According to PET-OMAD-S (machine-learned potential), MgZn3Se2Te2 [Cm, #8] has a volume of 26.2 Å³/atom.
At the MS-B86bl level, ScZrRuIr [F-43m] (remark: doubtful) shows a mean Fermi velocity of 3.649 10⁵ m/s.
At the RPA@PBEsol level, SrFe2C2 [I4/mmm, #139] (remark: doubtful: it includes the strain energy of another functional's geometry) shows an energy of formation of -0.01 eV/atom.
According to DFT (PBEsol), Ga3BN2P2 [P-4m2, #115] (constrained to the Al3BN2P2 lattice) has a lowest optical phonon at the zone centre (negative if imaginary) of 111.1 cm⁻¹.
According to DFT (LDA), HfPtSSe3 [P3m1, #156] has a density of states within about 0.2 eV of the Fermi level of 0.128 states/eV per atom.
According to hybrid DFT (HSE06), Sc3Zn [I4/mmm, #139] (remark: doubtful: it relaxed to a cell whose proportions differ from the given one's by over 8%) has a theoretical band gap of 0.00 eV.
At the hybrid DFT (HSE06) level, Zr2InN [P63/mmc] (-1.5% biaxial strain in the (0001) plane) shows a volume of 17.0 Å³/atom.
According to TASK, AgAlSnTe4 [I-4, #82] has a mean electron mass of 0.45 m_e.
According to DFT (LDA), Ba2IrH5 [I4mm, #107] (remark: without LO-TO splitting) has a top optical phonon of 1939 cm-1.
At the r²SCAN+SOC level, La5YAu4Zn2 [I4mm, #107] shows a volume of 26.0 Å³/atom.
At the DFT (r2SCAN) level, Sn2In2Te5 [Cm] shows a lowest optical phonon at the zone centre (negative if imaginary) of -29.75 cm⁻¹.
According to r²SCAN+SOC, FePb [P6/mmm] has a net moment of 1.35 μB/atom.
According to DFT (r2SCAN), CoB [Cmcm] has a density of 7.595 g/cm³, a mean distance to the nearest neighbour of 1.943 Å, a lattice constant a of 2.840 Å, a lattice constant b of 7.123 Å, a lattice constant c of 3.015 Å and a mean distance from the Co site to its 7 nearest neighbours of 2.098 Å. As measured, CoB (orthorhombic, Pnma) has a density of 7.25 g/cm³.
According to LAK, Sr2GaO4 [I4/mmm, #139] (constrained to the Sr2AlO4 lattice) (remark: doubtful: the average over energy may be far from the value at the Fermi level itself, and can even change the other way) has a density of states within about 0.2 eV of the Fermi level of 1.365 states/eV per atom.
According to DFT (r2SCAN), Pt2FePd5 [I4/mmm, #139] has a density of states within about 0.4 eV of the Fermi level of 1.011 states/eV per atom, a spin polarisation near the Fermi level of -34.98 %, a highest zone-centre vibration of the computed cell of 231.9 cm⁻¹ and a largest spin moment on one atom of 3.614 μB.
According to PET-OMAD-S (machine-learned potential), Ti6Ga2O [Fm-3m, #225] has a bulk modulus of 131 GPa.
At the rev-vdW-DF2 level, Sb2Se2Te [R-3m] (at 1.5 GPa) (remark: without LO-TO splitting) shows a top optical phonon of 192 cm-1.
At the DFT (LDA) level, NaTlSe2 [R3m, #160] shows a volume of 24.2 Å³/atom.
According to DFT (r2SCAN), K2SiGeH6 [Pm, #6] has a mean distance from the K site to its 9 nearest neighbours of 2.875 Å.
According to hybrid DFT (HSE06), BaCaTiSnO6 [F-43m] has a theoretical band gap of 4.86 eV.
According to hybrid DFT (HSE06), hexagonal diamond Si [P63/mmc] (+2% biaxial strain in the (11-20) plane) has a theoretical smallest direct gap of 1.562 eV, an energy relative to the unstrained cell of 11.20 meV/atom and a mean in-plane stress, positive in tension of 4.350 GPa. Experiment gives Si (Fd-3m) a smallest direct gap of 3.29 eV (at 300 K, by electroreflectance, on a single crystal).
According to hybrid DFT (HSE06), RbLi2InBrCl5 [P1, #1] has a theoretical band gap of 4.94 eV.
According to DFT (r2SCAN), Hg2InAlI4 [P1, #1] (+2.25% (001) biaxial strain, out-of-plane dimension fixed) has an energy relative to the unstrained cell of 2.725 meV/atom and a mean in-plane stress, positive in tension of 0.451 GPa.
At the DFT (r2SCAN) level, AlBN2 [P-4m2, #115] (biaxially strained by +2% in the (001) plane) shows a lowest optical phonon at the zone centre (negative if imaginary) of 256.1 cm⁻¹, a mean lattice thermal conductivity at 300 K of 80.20 W/(m K), a lattice thermal conductivity across the c axis at 300 K of 91.90 W/(m K) and a mean lattice thermal conductivity at 300 K with a single isotope of each element of 82.19 W/(m K).
At the SevenNet-0+D3(BJ) (machine-learned potential) level, SrLa2O2F4 [I4/mmm] (remark: without LO-TO splitting) shows a top optical phonon of 537 cm-1.
At the DFT (r2SCAN) level, PtCu3 [Pm-3m] (at 3 GPa) (remark: without LO-TO splitting) shows a top optical phonon of 243 cm-1.
According to DFT (r2SCAN), Al2CTe [I-42d, #122] (remark: without LO-TO splitting) has a top optical phonon of 713 cm-1.
At the RS-DDH level, RbAlSiO4 [I-4, #82] shows a theoretical band gap of 8.38 eV.
At the r²SCANh level, Na2CuAs [Cmcm, #63] (uniaxially strained by -1% along [001]) shows a volume of 20.6 Å³/atom.
At the WC level, NbMo2In9 [Fmmm] shows a net moment of 0.13 μB/atom.
At the PET-OMat-S (machine-learned potential) level, AgTaNb2W4 [C2/m] shows a volume of 17.0 Å³/atom.
According to DFT (r2SCAN), LiCa2NS [P4/mmm, #123] has a density of 2.504 g/cm³, a mean distance to the nearest neighbour of 2.347 Å, a lattice constant a of 4.757 Å, a lattice constant c of 3.903 Å and a mean distance from the S site to its 12 nearest neighbours of 3.172 Å.